Q: What does B1WC give for MgAgAlSe<sub>3</sub> [Cm] (Cm chemical order, 71% hetero-pairs)?
A: The calculated band gap is 1.8 eV.

Q: What does r2SCAN meta-GGA give for CaSeO<sub>3</sub> [P2<sub>1</sub>/c] (+1.5% equibiaxial strain in (010), other strain components zero)?
A: The calculated band gap is 4.7 eV.

Q: What does HSE06+D3 give for Ge<sub>2</sub>H<sub>6</sub>O<sub>2</sub>Te [Cmcm]?
A: The calculated band gap is 3.6 eV.

Q: What does DD-r2SCANH give for C<sub>28</sub>H<sub>22</sub>O<sub>2</sub>S<sub>4</sub> [P2<sub>1</sub>/c] (at a pressure of 3 GPa)?
A: The calculated band gap is 1.8 eV.

Task: estimate the TPSSh result for YTaN<sub>2</sub>O [P4mm] (at a pressure of 2.5 GPa).
Answer: calculated band gap 1.6 eV
Experimentally, YTaN2O (alloy, Pnma) at ambient pressure has a band gap of 2.1 eV (diffuse reflectance).

Task: estimate the HSE06 hybrid DFT result for Pb<sub>3</sub>Sb<sub>2</sub>O<sub>8</sub> [C2/m] (+3% equibiaxial strain in (001), other strain components zero).
Answer: calculated band gap 3.1 eV

Task: estimate the HSE06 hybrid DFT result for Lu<sub>2</sub>CN<sub>2</sub>O<sub>2</sub> [P-3m1].
Answer: calculated band gap 5.2 eV

Q: What does HSE06 hybrid DFT give for MgCu<sub>2</sub>SnTe<sub>4</sub> [Amm2]?
A: The calculated band gap is 0.0 eV.

Q: What does DFT-LDA give for CaPb<sub>3</sub>Ge<sub>2</sub>O<sub>8</sub> [C2]?
A: The calculated band gap is 2.9 eV.

Q: What does DFT-LDA give for ZrSe<sub>3</sub> [Cmcm] (-3% (010) biaxial strain)?
A: The calculated band gap is 0.0 eV.
In the lab, unstrained ZrSe3 (ZrSe3 type, P21/m) shows an optical gap of 1.25 eV.

Q: What does PBEsol+SOC give for Fe2AgGa3 [P4/mmm] (no spin)?
A: The calculated band gap is 0.0 eV.

Q: What does HSE06 hybrid DFT give for Zr<sub>3</sub>O [P6<sub>3</sub>22]?
A: The calculated band gap is 0.0 eV.